At the revPBE level, GaAlN2 (P3m1) (-2.4% biaxial strain in the (0001) plane) shows a softest optical mode frequency at q = 0 (negative if unstable) of 173.4 cm⁻¹.
According to LDA, NbSiC2 (P3m1) has a N(E) within ~0.2 eV of EF of 0.259 states/eV per atom.
At the HSEsol level, cubic vanadium dioxide (Fm-3m) shows a computed energy gap of 0.00 eV. Measurements on VO2 (monoclinic) find a band gap of 0.7 eV (semiconducting phase below 68 C).
At the GGA-PBEsol level, rhombohedral InGa₂Al₂P₅ (R3m) shows a mean atomic volume of 21.3 A^3/atom.
According to GGA-PBE, antiperovskite Cr₃GaN (Pm-3m) (remark: without LO-TO splitting) has a highest phonon wavenumber at q = 0 (without LO–TO splitting) of 647 cm⁻¹.
At the LDA level, hexagonal Cr₆GaBi (P-6m2) shows a total magnetic moment per atom of 0.00 μB per atom.
According to PBE+D3(BJ), SnReS4 (P-6m2) has a mean atomic volume of 19.6 A^3/atom.
According to LDA, a two-dimensional (2D) nanosheet of W₂MoS₄Se₂ has a computed minimum direct band gap of 1.826 eV.
According to PW91, monoclinic SnPTe₃ (P2₁/c) (remark: doubtful: it includes the strain energy of another functional's geometry) has a ΔEf of -0.03 eV/atom.
At the LDA level, CuMnSb (I-4m2) shows a mean atomic volume of 17.0 A^3/atom.
At the PET-OMat-S (machine-learned potential) level, monoclinic PtPdSi₂ (P2₁/m) ((010) biaxial strain, ε = -1%) shows a strain-induced change in total energy of 1.896 meV atom⁻¹ and a ⟨σ∥⟩ (tension positive) of -2.018 GPa.
At the PBE+D3(BJ) level, monoclinic Hg₃S₂Se (C2) (remark: doubtful) shows a VRH shear modulus G of 13.77 GPa, a Hill-averaged Young's modulus of 34.48 GPa, a ν (Hill average) of 0.252, a longitudinal sound speed in the polycrystalline material of 2.227 km s⁻¹, a vt (polycrystal) of 1.283 km s⁻¹ and an elastic Debye temperature θD of 145.8 K.
According to PET-OMAD-S (machine-learned potential), trigonal ordered Sn₁.₅Ge₀.₅C (P3m1) has an elastic stiffness c44 of 37.65 GPa.
According to GGA-PBEsol, CdSn2SSe2 (P3m1) (on the lattice of PbSn2SSe2) (remark: doubtful: a control may not isolate what it is meant to, or may not be quite as described) has an elastic stiffness c11 of 50.83 GPa, an elastic stiffness c12 of 32.66 GPa, an elastic stiffness c13 of 5.16 GPa, an elastic stiffness c33 of 9.97 GPa and an elastic stiffness c44 of -9.79 GPa.
At the GGA-PBE level, rhombohedral Na₂AlBZrO₆ (R3m) shows a mean atomic volume of 13.4 A^3/atom.
At the GGA-PBEsol level, cubic KNbH₃ (Pm-3m) ((111) biaxial strain, ε = -2%) (remark: without LO-TO splitting) shows a highest phonon wavenumber at q = 0 (without LO–TO splitting) of 1511 cm⁻¹.
According to LDA, orthorhombic PbPt₃S₄ (Pmmm) has a ΔEf of -0.39 eV/atom.
At the LDA level, tetragonal LiSb₂NbO₆ (P4mm) shows an effective mass of electrons of 0.58 m₀.
According to SevenNet-0 (machine-learned potential), tetragonal La₂VAlO₆ (P4/mmm) has a softest optical mode frequency at q = 0 (negative if unstable) of 11.69 cm⁻¹.
According to GGA-PBE, BiMnO3 (R3) (remark: not the ground state) has a max. atomic spin moment ms of 3.775 Bohr magnetons. Measurements on BiMnO3 (monoclinic perovskite, C2) find an ordered moment of 3.2 μB (for Mn, 20 K, neutron powder diffraction).
According to r²SCAN, monoclinic barium dititanate (C2) ((100) biaxial strain, ε = -2.4%) has an effective mass of electrons of 0.98 m₀.
According to PET-OMat-S+D3(BJ) (machine-learned potential), NbAs (I41md) (+3% uniaxial strain along [100]) (remark: without LO-TO splitting) has a highest phonon wavenumber at q = 0 (without LO–TO splitting) of 282 cm⁻¹. In experiments on unstrained NbAs (body-centred tetragonal, non-centrosymmetric (C4v), I41md), the highest zone-centre phonon is 275 cm⁻¹ (single crystal, 300 K, Raman spectroscopy).
At the PET-MAD-S 1.6 (machine-learned potential) level, tetragonal Rb₃TaO₈ (I-42m) (+2.4% axial strain in the [100] direction) shows a mean atomic volume of 16.9 A^3/atom. Experimentally, unstrained Rb3TaO8 (I-42m) has a volume of 16.76 Å³/atom (diffraction).
At the GGA-PBE level, wurtzite lithium chloride (under uniaxial strain of +1.6% in the [0001] direction, other dimensions fixed) shows a computed minimum direct band gap of 5.934 eV. Measurements on unstrained LiCl (rock salt, Fm-3m) find a band gap of 9.4 eV (mostly low-temperature values).
According to GGA-PBEsol, trigonal TiMo₄Cr₃N₈ (P3m1) ((0001) biaxial strain, ε = -3%) has a mean atomic volume of 8.7 A^3/atom.
At the GFN1-xTB (tight binding) level, CuAu-type In₀.₅Ga₀.₅P (+1.5% axial strain in the [110] direction) shows a softest optical mode frequency at q = 0 (negative if unstable) of 69.98 cm⁻¹.
At the GW (G0W0 from PBEsol) level, zinc-blende GaP (F-43m) shows a computed minimum direct band gap of 2.396 eV. In experiments on it, the smallest direct gap is 2.78 eV (zincblende, 300 K, at zone centre).
According to r²SCAN, 1T-platinum ditelluride has a N(E) within ~0.2 eV of EF of 0.361 states/eV per atom and a mean Fermi velocity ⟨vF⟩ of 5.055 10⁵ m/s.
At the GGA-PBE level, monoclinic NbCr₃O₈ (Pm) shows a ΔEf of -2.08 eV/atom.
At the GGA-PBE level, tetragonal Sb₂TaOsO₈ (I-4) shows a ρ of 7.827 g/cc, a mean nearest-neighbor separation of 1.964 Å, a lattice parameter a of 5.279 Å, a c of 11.31 Å and a mean distance d_avg of the 4 nearest atoms from the Os site of 1.869 Å.
At the optB88-vdW level, tetragonal Na₂SnPbI₆ (P4/m) shows a computed minimum direct band gap of 1.244 eV.
At the PBE+U level, LiMgMnF6 (C2/c) shows a ΔEf of -3.22 eV/atom.